r2SCAN run on CoPd3 [I4/mmm], nickel substituting for palladium (site 2 of 2), substitution level 1/24 finished: length of lattice vector a = 3.828 Å, lattice parameter c = 7.716 Å, ⟨d⟩ from the doped site to its 12 NNs = 2.674 Å, relative change in volume per atom = -0.483 %
r2SCAN run on YRhAu2 [P4/mmm], neutral vacant rhodium site, 32-atom cell, μ_i = μ_i(pure element) finished: E_f = 1.39 eV
PBEsol run on Ag3CuIn [Pnma], (100) surface, 10.5 Å thick film finished: E_vac − E_F = 4.35 eV
r2SCAN run on BaMo3Te3 [P63/m], (0001) surface, 9.1 Å thick film finished: average DOS within approximately ±0.2 eV of the Fermi level = 0.386 states/eV per atom
PBEsol run on NiAu8 [I4/mmm], (001) surface, 6.0 Å film (remark: doubtful) finished: average DOS within approximately ±0.2 eV of the Fermi level = 0.455 states/eV per atom
mBEEF run on NbSe4 [P4/mcc], (100) surface, 11.8 Å thick film (remark: doubtful: it includes the strain energy of another functional's geometry) finished: surface formation energy = 0.11 J m-2
Stillinger-Weber (force field) run on ordered ZnSe0.5Te0.25S0.25 [Pm] finished: mixing energy relative to Zn2SeTe and Zn2SeS in the R3m structure = 15.99 meV atom⁻¹
HSE06 run on Cs2SnCl2I2 [I4/mmm], (100) surface, 8.3 Å thick film finished: surface formation energy = 0.14 J m-2
EV93 run on SrLaAg2Ge2 [P-3m1], (11-20) surface, 6.8 Å thick film finished: E_vac − E_F = 3.26 eV
PBEsol run on Mn3Au4 [I4/mmm], (110) surface, 7.0 Å thick film (remark: not the ground state) finished: magnetic moment = 1.73 Bohr magnetons per atom
PBEsol run on IrNiSi [F-43m], (110) surface, 7.7 Å thick film finished: average DOS within approximately ±0.2 eV of the Fermi level = 0.653 states/eV per atom
r²SCAN+rVV10 run on TaWSSe3 [P3m1], neutral vacant tungsten site (next to 6 Se), supercell size: 36 atoms finished: mean outward displacement of first-shell atoms from the defect site = 0.031 Å, greatest distance moved by any host atom = 0.060 Å
PBEsol run on ordered GaP0.2As0.4Sb0.4 [I-4m2] finished: Voigt–Reuss–Hill shear modulus = 37.89 GPa, Young's modulus E in the Hill approximation = 94.66 GPa, stiffness matrix element C11 = 120.0 GPa, stiffness matrix element C12 = 23.82 GPa, stiffness matrix element C13 = 44.78 GPa, stiffness matrix element C33 = 98.94 GPa
PBEsol run on open-framework Si (Si24) [Cmcm] finished: average volume per atom = 21.6 Å3/atom [measured: Si (Fd-3m): volume = 20.02 Å³/atom (300 K, diffraction)]
r²SCAN+SOC run on Ca2Zn4AlGe3 [P-4m2], neutral vacant germanium site (4-fold site), supercell size: 40 atoms finished: average DOS within approximately ±0.4 eV of the Fermi level = 0.208 states/eV per atom
BEEF-vdW run on MgBrAt [C2/m], sodium substituting for magnesium, substitution level 1/12 (remark: doubtful: the moment doesn't fit the electron count, so bands are partly filled on this k-mesh) finished: total spin moment per cell = 0.617 μ_B, maximum site-projected spin moment = 0.074 μ_B